According to r2SCAN meta-GGA, O6P2Sr (space group P2_1/c) has a single-crystal elastic constant C46 of 1.4 GPa.
According to HSE06 hybrid DFT, I6NaPuTl2 (space group R3) has a theoretical band-gap energy of 2.7 eV.
According to r2SCAN meta-GGA, Al2La3Zn (space group P4/mmm) has an unscreened plasma frequency of 3.18 eV, an rms Fermi velocity ⟨v_F²⟩^(1/2) of 3.92 ×10⁵ m/s, a product of electrical resistivity ρ and carrier mean free path λ of 22.6 ×10⁻¹⁶ Ω m², a minimum plasma energy ħω_p of 3.08 eV, a maximum plasma frequency of 3.38 eV and a ρ × λ (best axis) of 19.8 ×10⁻¹⁶ Ω m².
According to r2SCAN meta-GGA, InZn5 (space group C2/m) has a ρλ figure of merit along the worst transport axis of 12.5 ×10⁻¹⁶ Ω m².
According to r²SCAN+U, CaVF6 (space group P-1) has a single-crystal elastic constant C11 of 22.7 GPa, a single-crystal elastic constant C12 of -12.8 GPa, a single-crystal elastic constant C13 of 9.0 GPa, a single-crystal elastic constant C22 of 25.7 GPa, a single-crystal elastic constant C23 of 10.2 GPa and a single-crystal elastic constant C33 of 43.5 GPa.
According to r2SCAN meta-GGA, AlAuZr (space group P6_3mc) has a ⟨V_Bader⟩(Zr) of 14.9 Å3, a ⟨V_Bader⟩(Au) of 31.4 Å3 and a ⟨V_Bader⟩(Al) of 9.9 Å3.
At the r2SCAN meta-GGA level, NbPd9Bi2 (space group P4/mmm) shows a theoretical band-gap energy (incl. SOC) of 0.00 eV.
At the r²SCAN+rVV10 level, C14N4Cl4F6 (space group P-1) shows a ⟨V_Bader⟩(C) of 7.3 Å3, a ⟨V_Bader⟩(N) of 16.2 Å3, a ⟨V_Bader⟩(Cl) of 27.3 Å3 and a ⟨V_Bader⟩(F) of 15.1 Å3.
According to r2SCAN meta-GGA, GeOSe (space group P-4) has a distance to the convex hull of 120 meV per atom, a cohesive energy of 4.03 eV atom⁻¹ and a crystal density of 4.39 g/cc.
According to r²SCAN shifted to the HSE06 gap, NiNp3O10 (space group P-1) has a photon energy at which the direct absorption coefficient reaches 1 μm⁻¹ of 3.11 eV, a theoretical onset–gap separation (E_onset − E_gap) of 0.21 eV, a photon energy at which the direct absorption coefficient reaches 10 μm⁻¹ of 3.20 eV, a coefficient of direct absorption for 589 nm light of 0.00 per μm and a theoretical maximum power conversion efficiency of a 0.5 μm thick solar cell from direct absorption of 4.2 %.
According to r²SCAN+rVV10, CoTa2S6 (space group C2/m) has a ⟨V_Bader⟩(Co) of 12.0 Å3, a ⟨V_Bader⟩(Ta) of 11.7 Å3 and a ⟨V_Bader⟩(S) of 22.7 Å3.
According to r2SCAN meta-GGA, RhAu3Sn6 (space group P21/c) has a Sn 5p orbital occupancy per atom of 2.5 and an occupied Sn 5p band centre relative to EF of -3.37 eV.
According to r2SCAN meta-GGA, Na4MoO2N2 (space group P-1) has a single-crystal elastic constant C24 of 9.9 GPa, a single-crystal elastic constant C25 of -0.2 GPa, a single-crystal elastic constant C26 of 3.8 GPa, a single-crystal elastic constant C34 of 0.6 GPa, a single-crystal elastic constant C35 of -13.3 GPa and a single-crystal elastic constant C36 of 4.5 GPa.
According to r2SCAN meta-GGA, NaCaHoH6 (space group P-6) has a valence-band separation Ev1 − Ev2 of 0.13 eV.
At the r²SCAN+rVV10 level, BrClOPa (space group R3m) shows a total solar absorptance of an opaque surface of 78 %, a luminous transmittance of a 10 nm thick film of 97 %, a spectral width of the hyperbolic regime of 0.26 eV and an average interband ε₂ between 800 and 2500 nm of 7.1.
At the r2SCAN meta-GGA level, AlInN2Zr4 (space group P-6m2) shows an Al 3p orbital occupancy per atom of 2.2, an occupied Al 3p band centre relative to EF of -2.40 eV, a N 2p orbital occupancy per atom of 4.0 and an occupied N 2p band centre relative to EF of -5.36 eV.
At the r²SCAN+rVV10 level, AgCl6LiTe (space group P-31c) shows a main component Vzz of the EFG tensor at Li of -0.009 ×10²¹ V/m², a ηQ(Li) of 0.00, a Li NQCC (absolute value) of 0.0088 MHz, a frequency of the uppermost Li NQR line of 0.0044 MHz, a main component Vzz of the EFG tensor at Ag of -0.99 ×10²¹ V/m² and a ηQ(Ag) of 0.00.
According to HSE06 hybrid DFT, Ca2Na3O6W (space group C2/m) has a theoretical band-gap energy of 1.8 eV.
According to r2SCAN meta-GGA, NbSbTi2 (space group P4/mmm) (remark: metallic, and in good metals electrons carry most of the heat) has an electron thermal conductivity ke at 300 K (WF law) of 27 W m-1 K-1, a Pugh ratio (K/G) of 1.87, a vl of 5.72 km/s, a sound velocity vT (shear mode) of 3.20 km/s, an average sound speed v_avg of 3.56 km/s, a Debye temperature TD of 404 K and a minimal lattice thermal conductivity (k_min) of 0.98 W m-1 K-1.
According to r2SCAN meta-GGA, Sc4NiAl (space group F-43m) has a crystal density of 3.63 g/cc.
According to r2SCAN meta-GGA, Pd5Pt2 (space group C2/m) has a ΔHf of 0.0 eV atom⁻¹.
According to r2SCAN meta-GGA, Hf4Rh5Ti (space group P4/mmm) has a position of the reflectivity dip of 510 nm and a reflectance R(λ_dip) of 32 %.
According to r2SCAN meta-GGA, C2SSeZr4 (space group P-6m2) has a NN Zr–C separation of 2.33 Å, a NN Zr–S separation of 2.70 Å and a NN Zr–Se separation of 2.79 Å.
According to r2SCAN meta-GGA, GaIn3N4 (space group Cm) has a Ga 4p orbital occupancy per atom of 1.0, a mean energy of the filled gallium 4p states measured from the valence band edge of -3.28 eV, a N 2p orbital occupancy per atom of 4.2 and a mean energy of the filled nitrogen 2p states measured from the valence band edge of -2.45 eV.
At the r²SCAN+rVV10 shifted to the HSE06 gap level, IPbTeTl (space group R3m) shows a theoretical onset–gap separation (E_onset − E_gap) of 0.53 eV, a photon energy at which the direct absorption coefficient reaches 10 μm⁻¹ of 2.46 eV, a coefficient of direct absorption for 589 nm light of 1.6 per μm and a theoretical maximum power conversion efficiency of a 0.5 μm thick solar cell from direct absorption of 19.7 %.
At the r2SCAN meta-GGA level, F8Rb2Zn3 (space group C2/m) shows a ⟨V_Bader⟩(Rb) of 26.3 Å3, a ⟨V_Bader⟩(Zn) of 9.0 Å3 and a ⟨V_Bader⟩(F) of 15.4 Å3.
At the r2SCAN meta-GGA level, Cr2TiSe4 (space group C2/m) shows a main component Vzz of the EFG tensor at Cr of -0.69 ×10²¹ V/m², a ηQ(Cr) of 0.11, a Cr NQCC (absolute value) of 2.49 MHz, a frequency of the uppermost Cr NQR line of 1.25 MHz, a main component Vzz of the EFG tensor at Ti of -2.63 ×10²¹ V/m² and a ηQ(Ti) of 0.87.
At the r2SCAN meta-GGA level, SrPd2Zn3 (space group Cmcm) shows a real permittivity ε′ at 633 nm of -7.7 and an absorptive part ε2 of the complex permittivity for 633 nm light of 11.
According to r²SCAN+rVV10, As2NiRb4 (space group R-3m) has an energy separation to the next valence band of the same spin of 0.05 eV.
According to r²SCAN+rVV10 shifted to the HSE06 gap, 2H-S2W has a RI at 589 nm (polarization ⊥ c) of 4.22 and a n (E ∥ c, λ = 589 nm) of 2.94. In experiments on it, the refractive index is 3.75 (at 1550 nm, in the basal plane, spectroscopic ellipsometry) and the refractive index is 2.44 (layered, uniaxial, at 1550 nm, along c, spectroscopic ellipsometry).
At the r2SCAN meta-GGA level, Cu3Zn5 (space group Cmmm) shows a lightness (L*) of 76, a CIELAB a* of -5, a CIELAB b* of -9 and a colour coordinate C* (CIELAB) of 10.
According to r2SCAN meta-GGA, AgPtSc2 (space group P4/mmm) has an unscreened free-electron (Drude) plasma energy of 5.95 eV, a lowest unscreened intraband plasma energy over electric-field directions of 5.77 eV, a lowest volume plasmon energy Ep of 11.64 eV, a plasmonic quality factor −ε1/ε2 at 633 nm of 0.67, a total solar absorptance of an opaque surface of 39 % and a luminous transmittance of a 10 nm thick film of 57 %.